Calculated properties

Q: What does PBEsol give for Hf2Zr2C3P in No. 166?
A: The theoretical Eg is 0.0 eV.

Task: estimate the LDA result for HfTaV4N6 in P3m1 (-2.4% biaxial strain in the (10-10) plane).
Answer: theoretical Eg 0.0 eV

Task: estimate the SCAN result for BaAuAs in No. 194.
Answer: theoretical Eg 0.0 eV

Q: What does optB88-vdW give for In2PSb in No. 160 (under 4 GPa pressure)?
A: The theoretical Eg is 0.0 eV.

Task: estimate the HSE06 result for AgInW2O8 in P2.
Answer: theoretical Eg 2.5 eV
When AgInW2O8 (phase not stated) is measured, the band gap is 3.12 eV.

Task: estimate the HSE06@PBE result for GaAlO3 in No. 155 (-2.4% (10-10) biaxial strain).
Answer: theoretical Eg 5.7 eV
In experiments on GaAlO3 (alloy, R-3c), the band gap is 6.45 eV (film, XPS energy-loss onset).

Task: estimate the HSE06 result for ThGeO4 in I41/amd (-2% uniaxial strain along [100]).
Answer: theoretical Eg 5.7 eV

Q: What does HSE06@PBE give for Cd3HgZn2Te6 in No. 156?
A: The theoretical Eg is 1.0 eV.

Q: What does PBE give for HfTiN2F2 in No. 115?
A: The theoretical Eg is 2.2 eV.

Task: estimate the PBEsol+D3(BJ) result for CdHgZn3Te5 in No. 8 (+3% uniaxial deformation along [001]).
Answer: theoretical Eg 0.5 eV

Q: What does LDA give for SnMgS2 in No. 187?
A: The theoretical Eg is 0.0 eV.

Task: estimate the LDA result for Ca2HfZrO6 in No. 123.
Answer: theoretical Eg 3.4 eV

Q: What does r2SCAN give for spinel manganese thiochromite (remark: not the ground state)?
A: The theoretical Eg is 1.1 eV.

Q: What does PBE0@PBE give for Na4HgP2 in No. 166?
A: The theoretical Eg is 2.3 eV.

Task: estimate the PBE result for wurtzite GaN in P63mc.
Answer: theoretical Eg 1.9 eV
In experiments on GaN (P63mc), the band gap is 3.45 eV (298 K, direct).

Task: estimate the AM05 result for MgZnO2 in No. 156.
Answer: theoretical Eg 1.8 eV
As measured, Mg0.5Zn0.5O (alloy) has a band gap of 4.5 eV (film).